DFT results

ordered Rb0.25Li0.75Br (space group P6_3mc)
functional: r2SCAN+rVV10
formation energy per atom: -1.7 eV atom⁻¹

RbAuF4 (rubidium tetrafluoroaurate) (space group I4/mcm)
functional: r²SCAN
formation energy per atom: -2.0 eV atom⁻¹

Co3(HPO4)(PO4)(OH)2 (space group P1)
functional: r2SCAN+U
formation energy per atom: -1.7 eV atom⁻¹

beta-CeZnPO
functional: r²SCAN
formation energy per atom: -2.0 eV atom⁻¹

La2Co3Zn14 (space group R-3m)
functional: r²SCAN
formation energy per atom: -0.2 eV atom⁻¹

ordered Cs0.5Rb0.5BaBr3 (space group Immm)
functional: r²SCAN
formation energy per atom: -2.3 eV atom⁻¹

graftonite ferrous orthophosphate (space group P2_1/c)
functional: r2SCAN+U
formation energy per atom: -2.1 eV atom⁻¹

elpasolite cesium sodium indium chloride
functional: r²SCAN
formation energy per atom: -2.0 eV atom⁻¹

Fe4H (space group I-42m)
functional: r²SCAN
formation energy per atom: 0.0 eV atom⁻¹

Na3SbTe4 (space group P-43m)
functional: r2SCAN+rVV10
formation energy per atom: -0.5 eV atom⁻¹

Na3NbSe4 (space group P-43m)
functional: HSE06
formation energy per atom: -1.1 eV atom⁻¹

Cs2PdAs2 (space group Cmcm)
functional: r2SCAN+rVV10
formation energy per atom: -0.4 eV atom⁻¹

LaLuN2 (space group R-3m)
functional: HSE06
formation energy per atom: -1.5 eV atom⁻¹

Li3MgCd2P3 (space group C2/m)
functional: r²SCAN
formation energy per atom: -0.6 eV atom⁻¹

PbV2O6 (lead metavanadate) (space group C2/c)
functional: r2SCAN+rVV10
formation energy per atom: -2.3 eV atom⁻¹
expt.: PbV2O6 (Pnma): formation enthalpy -1842 kJ/mol (room-temperature solution calorimetry)

Mg2NiH6 (space group I4/mmm)
functional: r²SCAN
formation energy per atom: -0.2 eV atom⁻¹

VCu4Al (space group F-43m)
functional: r²SCAN
formation energy per atom: 0.0 eV atom⁻¹

rock salt thorium mononitride (space group Fm-3m)
functional: r2SCANh
formation energy per atom: -1.7 eV atom⁻¹
expt.: formation enthalpy -93.5 kcal/mol (single crystal, 298 K)

ZrCo4Ge2 (space group P42/mnm)
functional: r²SCAN
formation energy per atom: -0.3 eV atom⁻¹

SrCdSi2O6 (space group C2/c)
functional: r²SCAN
formation energy per atom: -2.8 eV atom⁻¹

Sr2Os2O7 (space group Fd-3m)
functional: r²SCAN
formation energy per atom: -1.9 eV atom⁻¹

GdS2 (gadolinium disulfide) (space group P4/nmm)
functional: PBE
formation energy per atom: -1.7 eV atom⁻¹

InAs (indium(III) arsenide) (space group P4/nmm)
functional: PBE
formation energy per atom: 0.0 eV atom⁻¹
expt.: InAs (F-43m): formation enthalpy -58.6 kJ/mol (298 K)

ZnSO4 (anhydrous zinc sulfate) (space group F-43m)
functional: HSE06
formation energy per atom: -1.5 eV atom⁻¹
expt.: ZnSO4 (Pnma): formation enthalpy -233.4 kcal/mol, or -1.687 eV/atom (291 K)